Computed values

r2SCAN meta-GGA run on Tc2SrNaO6 (I-42m, No. 121) finished: volume = 11.8 Å³/atom
r2SCAN+rVV10 run on H8P2O9 (P1, No. 1), spin-unpolarized finished: formation energy = -1.52 eV/atom
r2SCAN+rVV10 run on AsBrCl7 (P-1) finished: magnetic moment = 0.00 μB/atom
r2SCAN+rVV10 run on PdBa3Se5 (P21/m, No. 11) finished: volume = 30.9 Å³/atom
r2SCAN+U+rVV10 run on RuMnAgBr6 (P312, No. 149) finished: volume = 25.9 Å³/atom
r2SCAN meta-GGA run on Mn12LaB6 (C2/m, No. 12), spin-unpolarized finished: formation energy = 0.04 eV/atom
HSE06 hybrid DFT run on wurtz-stannite MgCu2SiS4 finished: calculated band gap = 3.11 eV [lab value: band gap 3.2 eV (powder, UV/Vis/NIR diffuse reflectance)]
PBEsol+DMFT at 600 K run on FeBr2 (C2/m), double counting: following, kelvin: 600 finished: magnetic ions' share of the states at the poorer edge of that gap = 87 %
HSEsol run on Ba2SbI (Fm-3m) finished: calculated least direct gap = 1.39 eV, density = 5.83 g/cm³, energy above competing phases = 80 meV/atom
r2SCAN+rVV10 run on K2Na13Bi5 (Immm) finished: density = 4.19 g/cm³, energy above competing phases = 8 meV/atom, cohesive energy = 1.97 eV/atom
r2SCAN+rVV10 run on lithium hydrosulfide (Ama2, No. 40) finished: magnetic moment = 0.00 μB/atom
r2SCAN+D4 run on POCl5 (Cm, No. 8) finished: density = 1.90 g/cm³, energy above competing phases = 24 meV/atom
r2SCAN meta-GGA run on Al2Mg2SbN5 (P21, No. 4) finished: magnetic moment = 0.00 μB/atom
r2SCAN meta-GGA run on TiMnB4 (P6/mmm) finished: density = 4.84 g/cm³, cohesive energy = 6.10 eV/atom, states at Fermi level = 0.307 per eV per atom
r2SCAN+rVV10 run on vanadium antimonate (I41md, No. 109) finished: volume = 10.9 Å³/atom
HSE06 hybrid DFT run on NaTl3Mo2O8 (P-3m1) finished: calculated least direct gap = 4.59 eV
r2SCAN meta-GGA run on VTiH4 (P4/mmm, No. 123), spin-unpolarized finished: volume = 6.6 Å³/atom
r2SCAN meta-GGA run on AuCaSb (P63mc, No. 186) finished: volume = 25.1 Å³/atom [lab value: AuCaSb (P63/mmc): volume 23.85 Å³/atom (diffraction)]
r2SCAN+D4 run on GeSiH6Br2 (Pc, No. 7) finished: formation energy = -0.19 eV/atom
r2SCAN meta-GGA run on NbRh3Be (Pm-3m) finished: density = 9.96 g/cm³, cohesive energy = 5.51 eV/atom, states at Fermi level = 0.261 per eV per atom
DFT-LDA run on MnNbAs (Pnma, No. 62) finished: density = 9.03 g/cm³, states at Fermi level = 0.75 per eV per atom
r2SCAN+U run on CrMnO3 (R3, No. 146) finished: magnetic moment = 0.40 μB/atom
r2SCAN+rVV10 run on PrLi3Sb2 (P-3m1, No. 164) finished: volume = 22.5 Å³/atom
an optimally tuned hybrid (PBE-based) run on bismuth chloride (P21/c, No. 14) finished: tuned share of exact exchange at short range = 36.1 %, spread of the Wannier function that it's tuned on = 1.35 Å²